At the HSEsol level, monoclinic Li2SO4·H2O (P2_1) shows a calculated electronic band gap of 7.71 eV.
According to HSE, monoclinic potassium triborate (P2_1/c) has a V/N of 12.3 Å³/atom.
Experimentally, SbI3 (R-3) has a band gap of 2.3 eV. According to DD-r2SCANH with spin-orbit coupling, trigonal antimony(III) iodide (on the r2SCAN+rVV10 structure) has a calculated electronic band gap of 2.45 eV.
Measurements on LaPd3 (Pm-3m) find a volume of 18.98 Å³/atom (diffraction). According to vdW-DF-cx, L12 LaPd3 (Pm-3m) has a V/N of 18.0 Å³/atom.
Experiment gives BiCuOSe (P4/nmm) a longitudinal speed of sound of 3.29 km/s (polycrystal, 295 K, ultrasonic pulse-echo), a transverse speed of sound of 1.9 km/s (polycrystal, 295 K, ultrasonic pulse-echo) and a Debye temperature of 243 K (polycrystal, from elastic constants, from ultrasonic speeds of sound). At the LAK level, tetragonal bismuth copper selenium oxide (P4/nmm) shows a longitudinal sound velocity of 3.53 km/s, a shear sound velocity of 1.70 km/s and a Debye temperature (ΘD) of 209 K.
In experiments on URu2Si2 (I4/mmm), the volume is 16.37 Å³/atom (diffraction). According to BLYP, URu2Si2 (I4/mmm) has a V/N of 17.4 Å³/atom.
At the revPBE level, chalcopyrite copper aluminum sulfide shows an isotropic shear modulus of 34.6 GPa, a Young's modulus of a randomly oriented polycrystal of 89.8 GPa, an isotropic Poisson's ratio of 0.297, an elastic modulus C11 of 101 GPa, an elastic modulus C12 of 56.9 GPa and an elastic modulus C13 of 60.4 GPa.
As measured, Cd12Ge17B8O58 (phase not stated) has a band gap of 4.27 eV (powder). At the r2SCAN0 level, tetragonal Cd12Ge17B8O58 (P-4) shows a calculated electronic band gap of 5.10 eV.
In experiments on MnCO3 (R-3c), the volume is 10.28 Å³/atom (diffraction). According to PBE0, rhodochrosite (manganese(II) carbonate) (R-3c) has a V/N of 10.3 Å³/atom.
According to vdW-DF2, cubic Ru2VSi (Fm-3m) (remark: in its own antiferromagnetic order) has a total magnetic moment per atom of 0.00 μB/atom.
According to LDA, tetragonal terbium orthophosphate (I4_1/amd) has an ε∞ of 3.38.
According to r2SCAN+D4, spinel zinc cobaltite has a ΔEf of -1.54 eV/atom.
According to BLYP, Zn2Te3O8 (C2/c) (remark: it relaxed far from the starting structure; of the electrons alone, at long wavelengths) has an optical refractive index of 1.94 and an optical birefringence of 0.335.
Experimentally, BiSBr (Pnma) has a formation enthalpy of -168.2 kJ/mol (powder, 298 K, decomposition pressure measurements). According to r2SCAN0, demicheleite-(Br) (bismuth sulfide bromide) has a ΔEf of -0.63 eV/atom.
As measured, Ba4Ge3S9Cl2 (P63) has a band gap of 2.91 eV (hexagonal). According to r²SCAN, Ba4Ge3S9Cl2 (P63) has a calculated minimum direct band gap of 3.08 eV.
Experiment gives GdN (Fm-3m) a formation enthalpy of -331 kJ/mol (rock salt). At the r2SCANh level, rocksalt gadolinium mononitride shows a ΔEf of -1.76 eV/atom.
Experiment gives Cr3Si (Pm-3n) a = 4.564 Å (A15, X-ray diffraction). According to MS2, A15 trichromium silicide has a cell parameter a of 4.476 Å.
Measurements on Hf2SnC (P63/mmc) find a = 3.321, c = 14.37 Å (211 MAX phase, hexagonal, powder, 300 K, energy-dispersive synchrotron XRD). At the r²SCAN level, hafnium tin carbide MAX phase shows a cell parameter a of 3.329 Å and a c-axis length of 14.432 Å.
According to rVV10, monoclinic TlCr5Se8 (C2/m) has a spin magnetic moment of Cr of 2.68 μ_B.
In experiments on In4Te3 (Pnnm), the band gap is 0.46 eV. According to revTPSS, orthorhombic tetraindium tritelluride (Pnnm) has a calculated minimum direct band gap of 0.15 eV.
At the PBE+U level, monoclinic Mn2Al3Si3O11(OH)3 (P2_1/m) shows a ΔEf of -2.67 eV/atom.
At the r2SCAN+D3 level, CdI2-type titanium(II) chloride (remark: in its own antiferromagnetic order) shows a total magnetic moment per atom of 0.00 μB/atom.
At the revPBE+D3 level, orthorhombic CsCu2I3 (Cmcm) shows a calculated electronic band gap of 1.99 eV.
Measurements on Ba4Au3Ge20 (Pm-3n) find a = 10.799 Å (diffraction). According to HSEsol, type-I clathrate Ba4Au3Ge20 has a cell parameter a of 10.734 Å.
At the PBE0 level, CsCl-type TmCd (Pm-3m) shows a bulk elastic modulus of 64 GPa.
According to RPBE, tetragonal Ba9SrTi10O30 (P4) has a V/N of 14.1 Å³/atom.
Experimentally, BN (F-43m) has a shear modulus of 410 GPa (zincblende, ceramic, resonance ultrasound spectroscopy with micromechanics correction), a Young's modulus of 900 GPa (cubic), a Poisson's ratio of 0.12 (cubic, polycrystal, 298 K), a C11 of 820 GPa (cubic, 298 K) and a C12 of 190 GPa (cubic, 298 K). At the revPBE level, BN (F-43m) shows an isotropic shear modulus of 373 GPa, a Young's modulus of a randomly oriented polycrystal of 833 GPa, an isotropic Poisson's ratio of 0.116, an elastic modulus C11 of 763 GPa, an elastic modulus C12 of 161 GPa and an elastic modulus C13 of 161 GPa.
Measurements on BiTeI (P3m1) find a formation enthalpy of -0.2853 eV/atom (298 K, EMF data of Aliev and Babanly 2008). At the GGA-PBE level, trigonal bismuth telluride iodide (P3m1) shows a ΔEf of -0.37 eV/atom.
In the lab, Ba3Cr2O8 (R-3m) shows a volume of 15.68 Å³/atom (296 K, diffraction). According to RPBE, rhombohedral barium chromate(V) (R-3m) has a V/N of 16.9 Å³/atom.
At the LDA level, orthorhombic barium manganese tetrafluoride (Cmc2_1) shows a calculated electronic band gap of 2.22 eV.
According to r2SCAN+D3, monoclinic chromium tetraphosphide (C2/c) has a spin magnetic moment of Cr of 1.36 μ_B.
Measurements on Tl2O (R-3m) find a volume of 22.51 Å³/atom (diffraction). According to revPBE+D3, rhombohedral thallous oxide (R-3m) has a V/N of 23.2 Å³/atom.